PBE gives SrNbO3 (strontium niobium oxide) (Cmcm) (under 5 GPa) a density of 6.024 g/cm³, a mean distance to the nearest neighbour of 2.150 Å and a shortest distance from Nb to another atom of 1.999 Å.
PBE gives W3GeV5 (Fmm2) a density of 11.21 g/cm³, a mean distance to the nearest neighbour of 2.631 Å, a lattice constant a of 4.370 Å, a lattice constant b of 13.13 Å, a lattice constant c of 9.073 Å and a mean distance from the V site to its 10 nearest neighbours of 2.729 Å.
PBEsol gives In3GaSb4 (P-43m) a density of 5.671 g/cm³, a mean distance to the nearest neighbour of 2.729 Å, a lattice constant a of 6.414 Å and a mean distance from the Sb site to its 4 nearest neighbours of 2.779 Å.
r2SCAN+D3(BJ) gives W2Sn2S7Se (Pm) a density of 5.932 g/cm³, a mean distance to the nearest neighbour of 2.453 Å, a lattice constant a of 6.319 Å, a lattice constant b of 3.353 Å, a lattice constant c of 12.00 Å and a β of the conventional cell of 90.20 °.
r2SCAN gives CsCl-type cesium iodide a density of 4.393 g/cm³, a mean distance to the nearest neighbour of 3.996 Å, a lattice constant a of 4.614 Å and a mean distance from the I site to its 8 nearest neighbours of 3.996 Å. In the lab, it shows a density of 4.51 g/cm³ (cubic, 298 K) and a = 4.56 Å (CsCl type (B2), 298 K).
PBE predicts that ScAl3N4 (scandium aluminum nitride) (Cm) has a density of 3.261 g/cm³, a mean distance to the nearest neighbour of 1.923 Å, a lattice constant a of 11.65 Å, a lattice constant b of 3.226 Å, a lattice constant c of 5.630 Å and a β of the conventional cell of 118.9 °.
PBEsol predicts that GaN (P-6m2) has a density of 6.980 g/cm³, a mean distance to the nearest neighbour of 2.157 Å, a lattice constant a of 2.942 Å, a lattice constant c of 2.658 Å and a shortest distance from Ga to another atom of 2.157 Å. Experimentally, GaN (hexagonal, P63mc) has a density of 6.1 g/cm³ (293 K).
PBEsol gives Ga5InN6 (gallium indium nitride) (P4/mmm) a density of 7.545 g/cm³, a mean distance to the nearest neighbour of 2.074 Å, a lattice constant a of 3.061 Å, a lattice constant c of 12.86 Å and a mean distance from the Ga site to its 6 nearest neighbours of 2.146 Å.
PBE gives defect pyrochlore CsW2O6 a density of 6.995 g/cm³, a mean distance to the nearest neighbour of 2.094 Å, a lattice constant a of 10.43 Å and a mean distance from the W site to its 6 nearest neighbours of 1.944 Å. Measurements on it find a = 10.321 Å (single crystal, 250 K, synchrotron single-crystal X-ray diffraction).
PBEsol predicts that α-calcium fluoride (+1% (001) biaxial strain) has a density of 3.199 g/cm³, a mean distance to the nearest neighbour of 2.361 Å, a shortest distance from Ca to its first shell of neighbours of 2.361 Å, a longest distance from Ca to its first shell of neighbours of 2.361 Å and a strain normal to the (001) plane of -0.565 %. Experiment gives unstrained CaF2 (fluorite, Fm-3m) a density of 3.2 g/cm³ (specific gravity).
r2SCAN predicts that Mg2TaSb3O12 (Cmm2) has a density of 6.429 g/cm³, a mean distance to the nearest neighbour of 1.987 Å, a lattice constant a of 6.626 Å, a lattice constant b of 6.632 Å, a lattice constant c of 9.249 Å and a mean distance from the Ta site to its 6 nearest neighbours of 1.986 Å.
PBE gives ZrWC2 (zirconium tungsten carbide) (R-3m) a density of 10.74 g/cm³, a mean distance to the nearest neighbour of 2.236 Å, a lattice constant a of 3.194 Å, a lattice constant c of 15.70 Å and a mean distance from the W site to its 6 nearest neighbours of 2.209 Å.
PBEsol gives MgCuAl4O8 (F-43m) (+2% uniaxial strain along [001]) a density of 4.036 g/cm³, a mean distance to the nearest neighbour of 1.918 Å, a shortest distance from Al to its first shell of neighbours of 1.907 Å, a longest distance from Al to its first shell of neighbours of 1.939 Å and a mean transverse strain of -0.796 %.
PBEsol gives the Au-Ag-Zn compound AuAgZn2 (P4/mmm) a density of 11.89 g/cm³, a mean distance to the nearest neighbour of 2.711 Å, a lattice constant a of 4.257 Å, a lattice constant c of 3.357 Å and a mean distance from the Zn site to its 12 nearest neighbours of 2.810 Å.
PBEsol predicts that NaLaHf2O6 (I-42m) has a density of 7.814 g/cm³, a mean distance to the nearest neighbour of 2.155 Å, a lattice constant a of 5.633 Å, a lattice constant c of 8.236 Å and a mean distance from the Hf site to its 6 nearest neighbours of 2.061 Å.
PBEsol predicts that the Ni-Ag-Sn compound Ni2AgSn (Fm-3m) (+2.4% (110) biaxial strain) has a density of 9.879 g/cm³, a mean distance to the nearest neighbour of 2.613 Å, a shortest distance from Ag to its first shell of neighbours of 2.631 Å, a longest distance from Ag to its first shell of neighbours of 2.687 Å and a strain normal to the (110) plane of -2.217 %.